How well do first-principles methods describe Na3Pt9B5 (Cmcm)?

Volume. Calculations give 14.2 Å³/atom with r²SCAN. Experiment gives 13.97 Å³/atom (diffraction).